Calculated properties

We ran r²SCAN on the BaV3O8 (10-1) surface (P21/m, #11) and found that its VBM depth below vacuum is 5.79 eV.

We ran r²SCAN on the strontium metatantalate (010) surface (Pbcn, #60) and found that its VBM depth below vacuum is 7.29 eV.

We ran r²SCAN on the (100) surface of RhSbS (P213) and found that its VBM depth below vacuum is 5.03 eV.

When the ordered Cu3Ta0.5Nb0.5Te4 (110) surface (P-4m2, #115) is calculated with r²SCAN, the VBM depth below vacuum is 4.54 eV.

When the layered perovskite Ca3Ti2O7 (100) surface is calculated with r2SCAN+rVV10, the VBM depth below vacuum is 4.67 eV.

We ran r²SCAN on the Ba2YInSe5 (010) surface (Cmc21, #36) and found that its VBM depth below vacuum is 5.42 eV.

We ran r2SCAN+rVV10 on the (11-20) surface of InGaS3 (P61) and found that its VBM depth below vacuum is 6.42 eV.

We ran r2SCAN+rVV10 on the (010) surface of In2Te3 (Cc) and found that its VBM depth below vacuum is 5.21 eV.

We ran r2SCAN+rVV10 on the (110) surface of Ti2SnO6 (P42/mnm) and found that its VBM depth below vacuum is 7.88 eV.

Measurements on Ge2SeS (alloy, Pnma) find an ionisation energy of 5.6 eV (XPS). We ran r2SCAN+rVV10 on the (001) surface of Ge2SeS (P21/m) and found that its VBM depth below vacuum is 4.97 eV.

We ran r²SCAN on the chalcopyrite zinc silicon nitride (110) surface and found that its VBM depth below vacuum is 6.08 eV.

When the Mg2CdTe3 (010) surface (Cc, #9) is calculated with r2SCAN+rVV10, the VBM depth below vacuum is 6.00 eV.

We ran r²SCAN on the 3R-silver aluminate (01-12) surface and found that its VBM depth below vacuum is 5.31 eV.

When the orthorhombic inverse perovskite Ca3GeO (001) surface (Pnma, #62) is calculated with r²SCAN, the VBM depth below vacuum is 1.94 eV.

We ran r2SCAN+U on the perovskite gadolinium chromite (121) surface and found that its VBM depth below vacuum is 5.44 eV.

We ran r²SCAN on the Zn2WO4 (010) surface (C2/c, #15) and found that its VBM depth below vacuum is 6.07 eV.